Simulation summary

VWN [Imma, orthorhombic] was studied in PBEsol, where its lowest optical phonon at the zone centre (negative if imaginary) equals 139.7 cm⁻¹, its electron-phonon coupling constant λ equals 0.422 and its electrons' mean free path at 300 K equals 5.068 nm.
LaMo2Si2C [P4/mmm] was studied in r2SCAN+SOC, where its volume equals 16 Å³/atom.
Hf4ZnGa [I422] was studied in r2SCAN, where its density equals 12.09 g/cm³, its mean distance to the nearest neighbour equals 2.759 Å, its lattice constant a equals 6.787 Å, its lattice constant c equals 5.063 Å and its mean distance from the Zn site to its 10 nearest neighbours equals 2.804 Å.
AuInSn2 [P4mm, tetragonal] was studied in HISS+SOC (remark: doubtful: it relaxed to a cell whose proportions differ from the given one's by over 8%), where its calculated band gap equals 0.0 eV.
Within r2SCAN, Ga7P3As3Sb [R3m, rhombohedral] (remark: doubtful: the gap is so narrow that the bands may be inverted) is found to have a mean electron effective mass of 0.08 m_e.
ordered Ga0.5Al0.5As [P2_1/m, monoclinic] was studied in TASK, where its calculated smallest direct gap equals 0.948 eV.
BaSc2AgZn [I4mm, tetragonal] was studied in r2SCAN, where its formation energy equals 0.0 eV/atom.
Within PBEsol, ScSb2Se3SBr [Cm, monoclinic] is found to have a mean electron effective mass of 0.28 m_e.
Within SevenNet-l3i5 (machine-learned potential), HfNbGaC [P-3m1, trigonal] is found to have a volume of 16 Å³/atom.
Cs2LiBiCl6 [Fm-3m, cubic] was studied in B1WC (remark: without LO-TO splitting), where its highest zone-center phonon frequency equals 279 cm-1.
Within optB88-vdW, B11 TiAg is found to have a density of states within about 0.2 eV of the Fermi level of 0.519 states/eV per atom and a mean Fermi velocity of 3.735 10⁵ m/s.
LiScO2 [I4_1/amd, tetragonal] was studied in r2SCAN, where its density equals 3.419 g/cm³, its mean distance to the nearest neighbour equals 2.104 Å, its lattice constant a equals 4.192 Å, its lattice constant c equals 9.277 Å and its mean distance from the Sc site to its 6 nearest neighbours equals 2.113 Å. Experimentally, LiScO2 (I41/amd) has a = 4.182, c = 9.318 Å (powder).
PtO2F2 [P-1, triclinic] was studied in HSE06, where its calculated band gap equals 2.5 eV.
ScNaSe2 [R3m, rhombohedral] was studied in PBEsol, where its formation energy equals -1.5 eV/atom.
CdGeAsP [I2_12_12_1, orthorhombic] was studied in LDA, where its volume equals 23 Å³/atom.
TiRe [Pm-3m, cubic] was studied in HSE06 (remark: doubtful: it includes the strain energy of another functional's geometry), where its formation energy equals -0.5 eV/atom.